According to DFT (PBEsol), molybdenum diphosphide (space group Cmc21) (uniaxial [100] strain of -1%) has a cell volume per atom of 14.3 Å3/atom.
At the DFT (r2SCAN) level, MgZn8 (space group I4/mmm) shows a bulk modulus of 78 GPa.
At the PBEsol+DMFT level, rhombohedral lanthanum ferrite shows a largest persistent d-electron local moment in the paramagnet of 4.639 μB and a highest instantaneous on-site magnetic moment of the d electrons of 4.671 μB.
At the MACE-MPA-0 (machine-learned potential) level, KRb3Pd2H4 (space group Amm2) shows an isotropic aggregate V_S of 1.161 km/s and an elastic-constant Debye temperature T_D of 136.3 K.
At the PET-MAD-S 1.6 (machine-learned potential) level, half-Heusler LiAlSn shows a Hill-averaged shear modulus G_H of 38.56 GPa, an aggregate Young's modulus Y (VRH) of 92.09 GPa, an elastic stiffness constant C11 of 88.51 GPa, an elastic stiffness constant C12 of 31.02 GPa, an elastic stiffness constant C44 of 46.94 GPa and a Poisson's ratio (Voigt–Reuss–Hill average) of 0.194.
At the rVV10 level, AgNCO (space group P21/m) (uniaxial [100] strain of -3%) (remark: without LO-TO splitting) shows a highest optical phonon frequency at Γ of 2161 cm⁻¹. When unstrained AgNCO (P21/m) is measured, the highest zone-centre phonon is 2152 cm⁻¹ (powder, FT-IR absorption).
According to DFT (PBEsol), MgCd3S3Se (space group P3m1) has a lowest q = 0 optical phonon frequency ν_opt (minus sign if imaginary) of 31.29 cm⁻¹.
According to hybrid DFT (HSE06), Ta2WZrC4 (space group Cmmm) (on the lattice of Ta2WTiC4) has a calculated VBM–CBM gap of 0.00 eV.
According to DFT (PBEsol), Cu2SnTe3 (space group Imm2) (+3% biaxial strain in the (010) plane, other dimensions held) has a calculated VBM–CBM gap of 0.00 eV.
At the vdW-DF2 level, MgCuAl (space group Imma) (at 10 GPa) shows a cell volume per atom of 14.9 Å3/atom.
According to PET-OMat-S (machine-learned potential), PtPdCoNi3 (space group R3m) has a bulk modulus of 181 GPa.
At the rev-vdW-DF2 level, CaNi4O8 (space group R-3m) (remark: doubtful: it includes the strain energy of another functional's geometry) shows an enthalpy of formation of -1.30 eV per atom.
At the hybrid DFT (HSE06) level, NbCo2Pt (space group Fm-3m) shows a calculated VBM–CBM gap of 0.00 eV.
According to DFT (r2SCAN), yttrium dialuminide (space group P6/mmm) (biaxial ε_∥ = +1%, (0001) plane) has a lowest q = 0 optical phonon frequency ν_opt (minus sign if imaginary) of 164.7 cm⁻¹.
According to hybrid DFT (HSE06), Sr2Ir2GaGe (space group P4mm) has a cell volume per atom of 23.5 Å3/atom.
According to MS2, LaPdGe2Si (space group I4mm) (+1% biaxial strain in the (100) plane) has a calculated VBM–CBM gap of 0.00 eV.
According to rVV10, PtTe5 (space group Cmmm) has a lowest q = 0 optical phonon frequency ν_opt (minus sign if imaginary) of 20.88 cm⁻¹.
According to evGW@r2SCAN, MgS2 (space group Pa-3) has a calculated VBM–CBM gap of 4.72 eV.
At the DFT (LDA) level, Rb2P2SO5 (space group Imm2) shows a calculated minimum direct band gap of 3.769 eV.
At the SevenNet-l3i5 (machine-learned potential) level, Cs2NiBr5 (space group I4mm) shows a cell volume per atom of 39.1 Å3/atom.
At the DFT (LDA) level, MgLuAlO4 (space group Imma) (uniaxial [010] strain of +2%) shows a calculated VBM–CBM gap of 2.95 eV.
According to hybrid DFT (HSE06), FeB (space group Cmcm) (+4.5% shear strain between [100] and [001]) (remark: doubtful: the cells may be in different spin or electronic states, so their differences needn't come from the stated change) has a lowest q = 0 optical phonon frequency ν_opt (minus sign if imaginary) of 105.5 cm⁻¹.
At the r2SCAN+rVV10 level, Ga3AlP2Sb2 (space group Pmm2) shows a cell volume per atom of 24.1 Å3/atom.
According to rSCAN, LiNbPtHg (space group F-43m) has a cell volume per atom of 16.2 Å3/atom.